Computed values

1. monoclinic Sc4SSeTe4 (C2/m, no. 12): LDA DOS near EF (about ±0.2 eV) 0.170 states/eV per atom
2. double perovskite Ba2CoMoO6: PBEsol cell volume per atom 13 Å³ per atom; vs observed: volume = 13.22 Å³/atom (diffraction)
3. tetragonal MnAu2 (I4/mmm, no. 139), biaxially strained by +0.8% in the (001) plane: optB86b-vdW magnetic moment per atom 1.3 μB/atom; vs observed: unstrained MnAu2 (tetragonal, I4/mmm): saturation moment per atom = 1.16 μB (in a saturating field, field-induced ferromagnetic state, extrapolated to infinite field and 0 K, magnetization)
4. orthorhombic WMo3S8 (Pmm2, no. 25): PET-OMAD-S+D3(BJ) (machine-learned potential) E_f -1.1 eV per atom
5. trigonal BeCd3S2Se2 (P3m1, no. 156), +1% biaxial strain in (11-20), no Poisson relaxation: PBE effective mass of electrons 0.13 m0
6. orthorhombic HfSn3O8 (Cmmm, no. 65), biaxially strained by -1% in the (001) plane: SevenNet-0 (machine-learned potential) cell volume per atom 12 Å³ per atom
7. rhombohedral ScInGa2O6 (R3, no. 146), biaxially strained by -0.75% in the (0001) plane: PBEsol (remark: doubtful) hole effective mass (harmonic mean over directions) 1.883 m0
8. hexagonal Cr3Mn3Pt2 (P-6m2, no. 187), cell parameters taken from Mo3Mn3Pt2: WC (remark: doubtful) DOS near EF (about ±0.2 eV) 1.092 states/eV per atom
9. trigonal ZrSnSe4 (P-3m1, no. 164): MACE-MPA-0+D3(BJ) (machine-learned potential) cell volume per atom 25 Å³ per atom
10. monoclinic Ti2IrPtSi4 (Pm, no. 6): PBEsol E_f -0.6 eV per atom
11. AgF (P63/mmc): PBEsol mass per unit volume 6.028 g/cc, mean NN distance 2.365 angstrom, a 4.096 angstrom, unit-cell edge length c 4.811 angstrom, ⟨dNN⟩ (Ag site, 4-fold coordination) 2.375 angstrom; vs observed: AgF (rock salt (B1), Fm-3m): density = 7.076 g/cm³
12. rhombohedral NaLiTaNbO6 (R3, no. 146), biaxially strained by -2.4% in the (0001) plane: HSE06@PBE theoretical band gap Eg 5.2 eV
13. rhombohedral In2GaAlO6 (R3, no. 146): PBEsol mass per unit volume 6.451 g/cc, mean NN distance 1.964 angstrom, a 5.177 angstrom, unit-cell edge length c 14.05 angstrom, ⟨dNN⟩ (In site, 6-fold coordination) 2.195 angstrom
14. tetragonal cupric oxide (P42/mnm, no. 136): PET-OMat-S (machine-learned potential) (remark: doubtful: the cell is unstable against strain in DFT) incompressibility 131 GPa
15. tetragonal Al3GaTe4 (I422, no. 97), at 1.5 GPa: PBEsol relative volume change -4.223 %
16. tetragonal Ba2TiSnO6 (P4/mmm, no. 123), under uniaxial strain of +2.4% in the [001] direction: PBE theoretical band gap Eg 2.1 eV